PBE predicts that clinoenstatite-type magnesium metagermanate(001) surface (7.6 Å thick film) (remark: doubtful: it includes the strain energy of another functional's geometry) has a surface energy σ of 1.25 J/m².
PBE gives Ge substituting for Ga (next to 4 As) in Ga3AlPAs3 (Cm) (16.7% Ge) a cell parameter a of 13.38 Å, a unit-cell edge length b of 4.049 Å, a c-axis length of 7.007 Å, an average bond length at the dopant site (4 nearest neighbors) of 2.536 Å and a relative change in volume per atom of 1.758 %.
In the lab, Ag (P63/mmc) shows a = 2.886, c = 10 Å (diffraction). In the lab, Ag (phase not stated) shows a density of 10.5 g/cm³ (293 K, cubic). LDA predicts that 4H-silver (P6_3/mmc) has a mass density of 11.18 g cm⁻³, a mean distance to the closest neighbouring atom of 2.829 Å, a cell parameter a of 2.831 Å, a c-axis length of 9.237 Å and a mean interatomic distance between silver and its 12 nearest neighbouring atoms of 2.830 Å.
PBE gives anticotunnite sodium sulfide(001) surface (16.6 Å thick film) an E_vac − E_CBM of 2.02 eV.
r²SCAN predicts that the point defect N_O (site 2 of 2) in ScAl3O6 (R3) (8.33% N doping) has a theoretical width of the largest electronic gap close to E_F of 3.178 eV and a theoretical gap between the highest occupied and lowest unoccupied levels of 1.420 eV.
PBE gives In substituting for Ge (next to 2 S and 4 Se) in a sheet of GeSSe (1 in 16) a workfunction of 5.81 eV.
PBE+D3(BJ) predicts that the neutral point defect V_Sn in SnPtS2Se2 (P2/m) (24-atom simulation cell, with respect to the elemental phases) has a formation energy E_f of 3.97 eV.
GFN1-xTB (tight binding) gives ordered Al0.75Ga0.25As0.75Sb0.25 (Pm) a highest zone-center phonon frequency of the computed cell of 368.2 cm-1 and an enthalpy of mixing ΔH_mix from the Pmm2 end members Al4As3Sb and Ga4As3Sb of -20.27 meV per atom.
In experiments on bulk HfSe2 (P-3m1), the band gap is 1.1 eV. LDA (VWN) predicts that a free-standing 2D crystal of 1T-hafnium diselenide (N = 2 layers) has a theoretical E_gap of 0.30 eV.
PBEsol gives the neutral point defect Cu_Sb (4-fold site) in SrCu2Sb2 (P4/nmm) (30-atom host supercell) a mean density of states in a window of roughly ±0.4 eV centred on E_F of 0.280 states/eV per atom.
PBEsol gives the (010) surface of AgPS3 (C2/m) (10.1 Å film) a theoretical E_gap of 1.45 eV.
SevenNet-0+D3(BJ) (machine-learned potential) predicts that InAl2PAs2 (Cm) has a bulk modulus B_0 of 73 GPa.
HSE06@PBE predicts that a free-standing 2D crystal of Bi2SSeTe (R3m) (N = 2 layers) has a theoretical minimum direct band gap of 0.855 eV.
r²SCAN gives Sr2ZrRuO6 (I4/m) a formation enthalpy of -2.87 eV atom⁻¹.
LAK predicts that wurtzite boron phosphide(11-20) surface (14.4 Å thick film) has an IP of 5.49 eV.
PBEsol gives ordered Ba0.5Sr0.5Cl2 (P4/mmm) a mass density of 3.442 g cm⁻³, a mean distance to the closest neighbouring atom of 3.036 Å, a mean interatomic distance between strontium and its 8 nearest neighbouring atoms of 3.023 Å and a mean interatomic distance between barium and its 8 nearest neighbouring atoms of 3.104 Å.